We ran PBEsol on ordered Cd0.25Hg0.25Zn0.5S(010) [Cm, monoclinic] (7.9 Å film) and found that its valence band maximum below the vacuum level is 6.03 eV.
We ran PBEsol on the (100) surface of Sr2HfRuO6 [I4/m] (11.2 Å film) (remark: doubtful) and found that its surface formation energy is 1.35 J/m^2.
We ran PBE+D3(BJ) on an atomically thin sheet of ordered In0.5Ga0.5Se [Cm, monoclinic] (1 layer) and found that its orientationally averaged effective hole mass (harmonic average) is 2.461 m_0.
We ran PBE on the (100) surface of Sr2ZrTiO6 [I4/m] (5.7 Å film) and found that its valence band maximum below the vacuum level is 5.40 eV.
When the neutral H(i) defect in NbN [I41md, tetragonal] (36-atom cell, N-rich) is calculated with PBE, the ΔEf is 1.26 eV.
We ran r2SCAN on a neutral Te-on-Au antisite in Cd2SbAuTe5 [P3m1] (36-atom cell) and found that its near-Fermi-level density of states (DOS, window half-width ≈ 0.4 eV) is 0.395 states/eV per atom.
We ran LDA on SnGe2O6(001) [C2/c, monoclinic] (10.6 Å film) (remark: doubtful: it includes the strain energy of another functional's geometry) and found that its surface formation energy is 1.51 J/m^2.
We ran PBE on Se substituting for N in Zr2N [P42/mnm] (1 in 8) (remark: doubtful: it includes the strain energy of another functional's geometry) and found that its substitutional energy is 2.98 eV.
When chalcopyrite LiInSe2 [I-42d] is calculated with PBEsol, the calculated Eg (direct) is 1.595 eV. Measurements on LiInSe2 (Pna21) find a band gap of 2.85 eV.
When ZnAl3(111) [Pm-3m, cubic] (9.3 Å film) is calculated with LDA, the calculated E_gap is 0.00 eV.
We ran AM05 on In3PAs2(11-20) [P3m1, trigonal] (6.5 Å film) (remark: doubtful: it includes the strain energy of another functional's geometry) and found that its surface formation energy is 0.56 J/m^2.
We ran PBEsol on perovskite BaZrS3 [Pnma] and found that its V/N is 24.4 Å^3/atom.
We ran r2SCAN on ordered Ta0.5Nb0.5P [Pc, monoclinic] and found that its V/N is 15.8 Å^3/atom.
When an atomically thin sheet of skippenite (Bi2Se2Te) (1 layer) is calculated with r2SCAN+D3(BJ), the ⟨dNN⟩ is 2.939 Å, the out-of-plane distance between the outermost atoms is 7.282 Å and the unit-cell edge length a is 4.218 Å.
When rocksalt PbTe(001) (16.1 Å film) is calculated with PBE (remark: doubtful: it includes the strain energy of another functional's geometry), the surface formation energy is 0.16 J/m^2.
We ran vdW-DF-cx on an atomically thin sheet of Ni2MnCl6 [C2/m, monoclinic] (1 layer) (remark: doubtful: it includes the strain energy of another functional's geometry) and found that its ΔHf is -0.86 eV atom⁻¹.
When tetragonal rutile VO2 is calculated with LDA, the near-Fermi-level density of states (DOS, window half-width ≈ 0.2 eV) is 0.774 states/eV per atom.
When the F(O) defect (next to 2 Hf) in ordered Hf0.5Zr0.5O2 [P-4m2, tetragonal] (1 in 16) is calculated with PBE, the total spin moment per cell is 0.969 μB and the maximum local spin moment is 0.139 μB.
We ran PBE0@PBE on ordered Mg0.5Zn0.5S0.5Se0.5(11-20) [P3m1, trigonal] (6.0 Å film) and found that its calculated E_gap is 4.48 eV.
We ran WC on a (11-20) film of HfB2 (about 8 Å thick, with Lu for the outermost Hf) and found that its near-Fermi-level density of states (DOS, window half-width ≈ 0.2 eV) is 0.334 states/eV per atom.
When an atomically thin sheet of Sb2SeTe2 [R3m, rhombohedral] (3 layers) is calculated with HSE06@PBE (remark: doubtful), the valence band maximum below the vacuum level is 4.27 eV.
We ran PBE on AlGaInP3 [P3m1, trigonal] and found that its ΔHf is -0.40 eV atom⁻¹.
We ran PBEsol on Ru3LaSi2 [P6/mmm, hexagonal] and found that its V/N is 16.4 Å^3/atom. Experimentally, Ru3LaSi2 (P63/m) has a volume of 16.55 Å³/atom (diffraction).
We ran PBE on Mg6S3Te2Se(10-10) [P31m, trigonal] (6.4 Å film) and found that its valence band maximum below the vacuum level is 5.86 eV.
When the Li(Ni) defect (9-fold site) in AlNiY [P31m, trigonal] (1 in 9) is calculated with SevenNet-l3i5 (machine-learned potential), the substitutional energy is 1.18 eV.
We ran PBE on Mn2LaGe2(101) [I4/mmm, tetragonal] (3.8 Å film) and found that its near-Fermi-level density of states (DOS, window half-width ≈ 0.2 eV) is 0.853 states/eV per atom, its spin polarization P close to the Fermi level is -11.71 % and its maximum local spin moment is 3.401 μB.
When WMoIrCo5 [Amm2] is calculated with PET-OMat-S (machine-learned potential), the ΔHf is -0.13 eV atom⁻¹.
We ran LDA on a neutral S vacancy (site 3 of 3) in W4Se5S3 [Cm] (24-atom cell, from the pure elements) (remark: doubtful: it includes the strain energy of another functional's geometry) and found that its ΔEf is 4.09 eV.
We ran PBE on rocksalt InN(001) [Fm-3m, cubic] (11.6 Å film) (remark: doubtful: it includes the strain energy of another functional's geometry) and found that its surface formation energy is 0.70 J/m^2.
We ran LDA on the In(Ge) defect in a sheet of GeS2 (8.33% In) and found that its workfunction is 5.52 eV.
When Nb2PdS6 [C2/m, monoclinic] is calculated with r2SCAN+D3(BJ), the V/N is 19.2 Å^3/atom.
When the Bi(Pt) defect in PtSSe [P-3m1, trigonal] (1 in 8) is calculated with LDA, the near-Fermi-level density of states (DOS, window half-width ≈ 0.4 eV) is 0.276 states/eV per atom.